First-principles data

C13H10N4O5 (C2), +1.5% biaxial strain in the (010) plane by HSE06+D3 → volume 10 Å³/atom; vs expt.: unstrained C13H10N4O5 (C2): volume 9.89 Å³/atom (120 K, diffraction)